DFT results

According to r2SCAN+D3(BJ), TiS3 (space group P2_1/m, no. 11) (lattice fixed to that of HfS3) has a calculated E_gap of 0.75 eV. In the lab, unstrained TiS3 (P21/m) shows an optical gap of 1.0 eV (rounded literature value).

According to DFT (r2SCAN), Ti2YKO6 (space group Amm2, no. 38) (remark: doubtful: it includes the strain energy of another functional's geometry) has a formation energy from the elements of -3.31 eV per atom.

At the DFT-PBEsol level, InAl2AsSb2 (space group Cm) shows an average of the 4 shortest interatomic distances from the In site of 2.755 Å.

At the PBE+D3(BJ) level, Pb2SiGeN4 (space group P3m1) shows a unit-cell edge length a of 3.182 Å, a unit-cell parameter c of 14.39 Å, a density of 7.517 g/cm3, a mean nearest-neighbor separation of 1.933 Å, a shortest Pb–neighbor distance in the first coordination shell of 2.256 Å and a longest Pb–X distance (X = first-shell neighbor) of 2.260 Å.

According to DFT (r2SCAN), HgNCl (space group P2_1/c, no. 14) (under 4 GPa) has a unit-cell edge length a of 5.975 Å, a b of 7.529 Å, a unit-cell parameter c of 6.825 Å, a density of 6.265 g/cm3 and a mean nearest-neighbor separation of 2.022 Å.

At the DFT-PBEsol level, NbHfCaSrO6 (space group F-43m, no. 216) shows an electronic density of states near the Fermi level (within about 0.2 eV) of 0.212 states/eV per atom.

At the DFT-PBEsol level, FeCr2O4 (space group Fd-3m) (+1% uniaxial strain along [110]) shows a magnetization M of 0.28 Bohr magnetons per atom. Experimentally, unstrained FeCr2O4 (spinel, Fd-3m) has a saturation moment per atom of 0.12 μB (4.2 K, at 10 kOe).

At the DFT-PBEsol level, Ti3HfO8 (space group P2/m, no. 10) shows an average volume per atom of 10.8 Å³/atom.

At the DFT-PBE level, NbAlSr2O6 (space group P4/mmm, no. 123) (remark: doubtful) shows an electron effective mass of 0.43 mₑ.

According to DFT-PBEsol, MgCdTe2 (space group P3m1, no. 156) (-0.8% (0001) biaxial strain) has a unit-cell edge length a of 4.539 Å, a unit-cell parameter c of 7.513 Å, a density of 4.855 g/cm3, a mean nearest-neighbor separation of 2.787 Å, a shortest Mg–neighbor distance in the first coordination shell of 2.776 Å and a longest Mg–X distance (X = first-shell neighbor) of 2.795 Å.

According to DFT-PBEsol, GaTiLa2O6 (space group P4/mmm, no. 123) (under 5 GPa) has an average volume per atom of 11.5 Å³/atom.

At the DFT-PBEsol level, w-BN shows a calculated smallest direct gap of 8.293 eV. In the lab, BN (hexagonal (layered), P63/mmc) shows a smallest direct gap of 6.42 eV (film, 300 K, photocurrent excitation spectroscopy).

According to DFT-PBEsol, half-Heusler ScAuSn (space group F-43m) has a formation energy from the elements of -0.83 eV per atom.

According to DFT (LDA), Al5Cu4Ag (space group C2/m, no. 12) has an electronic density of states near the Fermi level (within about 0.2 eV) of 0.222 states/eV per atom.

At the r2SCAN+rVV10 level, Al8MoLa2 (space group P4/mmm, no. 123) (remark: doubtful: it includes the strain energy of another functional's geometry) shows a formation energy from the elements of -0.19 eV per atom.

According to rev-vdW-DF2, ScBN2 (space group P3m1, no. 156) has a density of 3.753 g/cm3, a mean nearest-neighbor separation of 1.820 Å, a unit-cell edge length a of 2.937 Å, a unit-cell parameter c of 9.926 Å and a mean first-shell distance at the Sc site of 1.998 Å.

According to PBE+D3(BJ), GaB3N2P2 (space group Cm, no. 8) has a shortest B–neighbor distance in the first coordination shell of 1.410 Å and a longest B–X distance (X = first-shell neighbor) of 1.665 Å.

According to DFT-PBEsol, MoGeSi (space group Pnma, no. 62) (+2.4% (001) biaxial strain) has an ε⊥ (normal to the (001) plane) of -1.089 %.

According to DFT-PBEsol, AlTi (space group P4/nmm, no. 129) has an electronic density of states near the Fermi level (within about 0.2 eV) of 0.919 states/eV per atom and a Fermi velocity averaged over the Fermi surface of 2.674 10⁵ m/s.

According to mBJ, Y3GeN3O2 (space group Fmm2, no. 42) has a calculated E_gap of 3.13 eV.

At the DFT-PBE level, Ga2MgSiO6 (space group P-6m2, no. 187) (under 1.5 GPa) shows a volume change of -1.274 %.

At the PBE+D3(BJ) level, cubic BP shows an average volume per atom of 11.5 Å³/atom. In the lab, BP (F-43m) shows a volume of 11.77 Å³/atom (diffraction).

According to DFT-PBE, AlGaSc2O6 (space group Cm, no. 8) has an average volume per atom of 11.4 Å³/atom.

At the PBE+D3 level, cuprite Cu2O (under uniaxial strain of +1.5% in the [111] direction) (remark: without LO-TO splitting) shows a highest-frequency Γ mode without LO–TO splitting of 631 1/cm. As measured, unstrained Cu2O (Pn-3m) has a highest zone-centre phonon of 79 meV (Γ4- (Γ15-) mode).